DFT results

Calculations on VNbSi₂ (#47) with DFT (PBE) yield a mass density of 5.721 g/cm³, a ⟨dNN⟩ of 2.555 Å, a lattice constant a of 3.426 Å, a unit-cell parameter b of 3.792 Å, a cell length c of 4.469 Å and a mean bond length between the Nb site and its 12 nearest neighbours of 2.767 Å.
With WC, we obtain for Hf2VN3 (P-3m1) (remark: doubtful) a formation energy from the elements of -1.89 eV atom⁻¹.
Calculations on an atomically thin sheet of PdTa₂S₆ (in-plane εxx = εyy = +1.6%) with DFT (PBE) yield a mean density of states in a window of roughly ±0.2 eV centred on EF of 0.143 states/eV per atom, an E_strained − E_unstrained of 5.821 meV per atom and a mean in-plane stress (σxx + σyy)/2 (negative in compression) of 1.782 N/m.
Calculations on GeSi₅ (#119) (-0.75% biaxial strain parallel to (001)) with SevenNet-0 (machine-learned potential) yield an E_strained − E_unstrained of 1.047 meV per atom and a mean in-plane stress σ∥ (positive = tensile) of -1.081 GPa.
With revPBE, we obtain for an atomically thin sheet of LiO₄Br an ionisation energy of 7.78 eV.
Calculations on L10 PtNi with DFT (LDA) (remark: doubtful) yield a mean density of states in a window of roughly ±0.2 eV centred on EF of 1.849 states/eV per atom, a degree of spin polarisation around EF of -9.14 % and a largest local spin magnetic moment μ_spin of 0.217 μB. Measurements on Ni0.5Pt0.5 (alloy, Fm-3m) find an ordered moment of 0.28 μB (for Ni, magnetic diffuse neutron scattering).
With DFT (PBE), we obtain for Li2TaNbO6 (P4/mmm) (remark: doubtful) an electron effective mass of 0.42 m_e.
With DFT (PBE), we obtain for Ge2O3 (Cmcm) an electron effective mass of 0.83 m_e.
Calculations on VFe6Co5 (Cmmm) with WC (remark: doubtful) yield a magnetic moment of 1.93 μ_B/atom.
Calculations on MoPtSe₃Te (#156) with PBE+D3(BJ) yield a mass density of 8.649 g/cm³, a ⟨dNN⟩ of 2.578 Å, a lattice constant a of 3.428 Å, a cell length c of 24.73 Å and a mean bond length between the Pt site and its 6 nearest neighbours of 2.591 Å.
Calculations on CeNi4Cd (F-43m) (+0.75% uniaxial strain along [001]) with DFT (PBE) yield a volume per atom of 14.9 Å^3/atom. Experimentally, unstrained CeNi4Cd (F-43m) has a volume of 14.72 Å³/atom (diffraction).
Calculations on TiNi₄SiO₈ (#216) (+0.8% [001] uniaxial strain) with rigid-ion Morse (force field) yield a volume per atom of 10.1 Å^3/atom.
Calculations on NiCoHfSi₂ (#119) (-3% [001] uniaxial strain) with MACE-MPA-0 (machine-learned potential) yield an E_strained − E_unstrained of 6.680 meV per atom and a uniaxial tensile stress (negative in compression) of -5.180 GPa.
Calculations on SnSi₅C₆ (#156) with GFN1-xTB (tight binding) yield a volume per atom of 11.6 Å^3/atom.
Calculations on NiCoNb₂ (#47) with DFT (PBE) yield a mean density of states in a window of roughly ±0.2 eV centred on EF of 1.074 states/eV per atom and an average Fermi velocity of 3.643 10⁵ m/s.
With GFN1-xTB (tight binding), we obtain for Sn₃Ge₃Si₂ (#156) (+1% biaxial strain parallel to (112̄0)) a volume per atom of 26.9 Å^3/atom.
Calculations on 2H-WSe2 (P63/mmc) (+4.5% biaxial strain in the (0001) plane, other dimensions held) with PBE+D3(BJ) yield a minimum optical phonon frequency ω_min at the Γ point (imaginary modes negative) of 21.84 cm-1.
With PET-OMat-S (machine-learned potential), we obtain for hcp rhenium (#194) a C44 of 140.9 GPa, a Poisson's ratio (Voigt–Reuss–Hill average) of 0.313, a vL (polycrystal) of 5.025 km s⁻¹, an aggregate shear-wave velocity VS of 2.619 km s⁻¹ and a Debye temperature (elastic) of 353.5 K. Experimentally, it has a C44 of 162.5 GPa (single crystal, 298 K, adiabatic), a Poisson's ratio of 0.293, a longitudinal speed of sound of 5.36 km/s (298 K), a transverse speed of sound of 2.89 km/s (ultrasonic) and a Debye temperature of 429 K (0 K).
Calculations on Fe₄Li₃KF₁₂ (#6) with DFT (r2SCAN) yield a magnetic moment of 0.00 μ_B/atom.
Calculations on LiNaBr₂ (#123) with DFT (LDA) (remark: without LO-TO splitting) yield a highest-frequency Γ mode without LO–TO splitting of 206 cm-1.
With DFT (LDA), we obtain for NiCo5Pd2 (P3m1) (+1.5% biaxial strain in the (0001) plane) an out-of-plane strain normal to (0001) of -1.086 %.
Calculations on rutile germanium(IV) oxide with rigid-ion Morse (force field) yield a volume per atom of 9.4 Å^3/atom. Experimentally, GeO2 (P42/mnm) has a volume of 9.22 Å³/atom (diffraction).
Calculations on vacancy-ordered double perovskite rubidium hexabromotellurate(IV) with PET-OMat-S (machine-learned potential) yield a volume per atom of 38.3 Å^3/atom.
With TPSS, we obtain for Ti₂MnO₄ (#227) (+1% [110] uniaxial strain) a magnetic moment of 0.47 μ_B/atom.
With DFT (r2SCAN), we obtain for SnAgNaPbSe₄ (#5) (under 2 GPa) an electron effective mass of 0.46 m_e.
Calculations on Ge₅SSe₂Te₂ (#8) (-1.5% biaxial strain parallel to (001)) with HSE06@PBE (remark: doubtful: the step to a band edge, which was taken from another method's bands, may not hold here) yield a calculated band gap of 0.39 eV.
Calculations on SnHfSr₃O₇ (#107) (+2.25% biaxial strain parallel to (001)) with MACE-MPA-0 (machine-learned potential) yield a volume per atom of 15.3 Å^3/atom.
With AM05, we obtain for MnTe (manganese monotelluride) (#194) a magnetic moment of 0.00 μ_B/atom.
Calculations on Al2B2N3As (Amm2) with DFT (PBEsol) yield a volume per atom of 12.2 Å^3/atom.
Calculations on CuBiCl4 (C2/m) with PBE+D3(BJ) (remark: doubtful) yield a hole conductivity effective mass (directional harmonic mean) of 2.343 m_e.
Calculations on antiperovskite PbCa₃O (#221) with DFT (PBEsol) yield a volume per atom of 22.1 Å^3/atom. In the lab, PbCa3O (Pm-3m) shows a volume of 22.77 Å³/atom (diffraction).
Calculations on KRbBrI (#123) with PET-OMAD-S (machine-learned potential) yield a C44 of 3.35 GPa, a Poisson's ratio (Voigt–Reuss–Hill average) of 0.283, a vL (polycrystal) of 2.472 km s⁻¹, an aggregate shear-wave velocity VS of 1.361 km s⁻¹ and a Debye temperature (elastic) of 129.9 K.